Computed values

compound; space group; case; method; remark; result; experiment
ZnNaAs; No. 129; -; LAK; -; volume 20.6 Å³ per atom; -
Zn2BeSe3; No. 119; -; GGA-PBEsol; -; "elastic constant C33 102.3 GPa; elastic constant C44 44.88 GPa; Poisson's ratio (Hill average) 0.289; longitudinal speed of sound in a polycrystal 4.756 km/s; transverse speed of sound in a polycrystal 2.592 km/s; elastic Debye temperature 314.5 K"; -
NaNGeO; R3m; -; GGA-PBEsol; -; formation energy -0.21 eV per atom; -
NaN3; No. 166; -; SevenNet-l3i5 (machine-learned potential); -; "shear modulus (Hill average) 8.04 GPa; Young's modulus (Hill average) 21.87 GPa; elastic constant C11 32.22 GPa; elastic constant C12 12.03 GPa; elastic constant C13 20.24 GPa; elastic constant C33 100.9 GPa"; -
hcp Ag; P63/mmc; -; GGA-PBEsol; without LO-TO splitting; highest zone-center phonon frequency 178 cm⁻¹; -
TaNaN2; No. 166; -; PET-OMat-S+D3(BJ) (machine-learned potential); -; volume 11.8 Å³ per atom; -
PdNiSi4; P4/mmm; -; GGA-PBEsol; -; "density 5.325 g/cm³; mean distance to the nearest neighbour 2.375 Å; lattice constant a 3.846 Å; lattice constant c 5.849 Å; mean distance from the Pd site to its 8 nearest neighbours 2.480 Å"; -
Al2W4CN; No. 164; -; r²SCAN; -; lowest optical phonon at the zone centre (negative if imaginary) 29.60 cm⁻¹; -
ordered In0.5Al0.5P; No. 115; +2.4% biaxial strain in the (100) plane, other dimensions held; PBE+D3(BJ); -; mean electron effective mass 0.14 electron masses; -
OsTi; No. 221; on the lattice of HfOs; GGA-PBEsol; -; "density of states within about 0.2 eV of the Fermi level 0.224 states/eV per atom; shear modulus (Hill average) 87.07 GPa; Young's modulus (Hill average) 212.0 GPa; elastic constant C11 280.7 GPa; elastic constant C12 47.28 GPa; elastic constant C44 71.46 GPa"; -
ordered Ta0.75Nb0.25C; No. 139; -; r²SCAN; -; lowest optical phonon at the zone centre (negative if imaginary) 123.4 cm⁻¹; -
C; No. 227; at 8 GPa; LCBOP (force field); -; volume 5.6 Å³ per atom; C (Fd-3m) at ambient pressure: volume 5.67 Å³/atom (diffraction)